Simulation summary

crystal; symmetry; case; functional; remark; result; experimental value
LuGeTe; P4/nmm; -; optB88-vdW; -; mean atomic volume 24.8 Å³/atom; -
HgCs₂Se; Fm3̄m; -; SevenNet-0 (machine-learned potential); without LO-TO splitting; top zone-centre optical mode 70 cm^-1; -
B2Al4N5P; P3m1; -; r²SCAN; -; mean atomic volume 10.5 Å³/atom; -
HgBeGeTe₄; I4̄; -; SevenNet-0 (machine-learned potential); -; E_f -0.19 eV per atom; -
Al₃P₂N; I4̄m2; -; GGA-PBEsol; without LO-TO splitting; top zone-centre optical mode 530 cm^-1; -
As₄S₃O; P1; -3% biaxial strain in the (001) plane; PET-OMAD-S+D3(BJ) (machine-learned potential); without LO-TO splitting; top zone-centre optical mode 540 cm^-1; -
A15 SnV₃; -; -1% uniaxial strain along [110]; r²SCAN; -; mean atomic volume 15.0 Å³/atom; unstrained SnV3 (Pm-3n): volume = 15.35 Å³/atom (diffraction)
Ca₂PI; R3̄m; -; GGA-PBEsol; -; "elastic constant C33 57.17 GPa; elastic constant C44 20.98 GPa; Poisson's ratio (Voigt–Reuss–Hill average) 0.239; longitudinal wave velocity of the polycrystalline aggregate 4.427 km/s; shear sound speed (polycrystalline) 2.592 km/s; elastic-constant Debye temperature TD 280.0 K"; -
Mo₄Nb; R3̄m; -; GGA-PBEsol; -; incompressibility 261 GPa; -
NiRu2; P-3m1; on the lattice of NiCu2; GGA-PBEsol; -; "density of electronic states g(E) within roughly 0.2 eV on either side of the Fermi level 1.229 states/eV per atom; avg. Fermi velocity vF 4.024 10⁵ m/s; isotropically averaged Drude plasma energy 8.541 eV; intraband plasma energy for polarisation parallel to the basal plane 9.137 eV; Drude plasma energy ħω_p along the c axis 7.203 eV; ρ0λ averaged over transport directions 3.822 10⁻¹⁶ Ω m²"; -
TiAg2; P4/nmm; -; EAM (force field); -; lowest optical-branch frequency at the BZ center (negative for an imaginary mode) 58.58 cm^-1; -
Au4CuSi; P4/mmm; -; WC; -; density of electronic states g(E) within roughly 0.2 eV on either side of the Fermi level 0.371 states/eV per atom; -